Y6PdPtAg4 [#139] / MN15-L / DOS near EF (about ±0.4 eV): 0.859 states/eV per atom
Sc2CuSi3 [#69], titanium at the scandium position (next to 2 Cu and 10 Si), 1 in 12 / HSEsol / DOS near EF (about ±0.4 eV): 0.258 states/eV per atom
Ir3PtAl4 [#47] / HSE06 / DOS near EF (about ±0.4 eV): 0.187 states/eV per atom
Sc2HfRu3 [#164], copper at the ruthenium position (next to 1 Hf and 7 Sc), 1 in 18 / BEEF-vdW / DOS near EF (about ±0.4 eV): 0.558 states/eV per atom
Ni5Cu7 [P3m1], Pd substituting for Cu (site 1 of 7), 14.3% Pd / HSE06 / DOS near EF (about ±0.4 eV): 0.302 states/eV per atom / spin polarization near the Fermi level: -24.50 % / largest local magnetic moment (spin contribution): 1.208 μ_B
UPd2Si2 [#69] / PBEsol / DOS near EF (about ±0.4 eV): 1.490 states/eV per atom / largest local magnetic moment (spin contribution): 1.851 μ_B; vs measured: UPd2Si2 (I4/mmm): ordered moment 1.96 μB (powder, for U, 4.2 K, neutron diffraction)
Y8C2BiSb3 [#38] / HSE06 / DOS near EF (about ±0.4 eV): 0.612 states/eV per atom
Ga6N5As [#8] / r2SCAN+SOC / DOS near EF (about ±0.4 eV): 0.035 states/eV per atom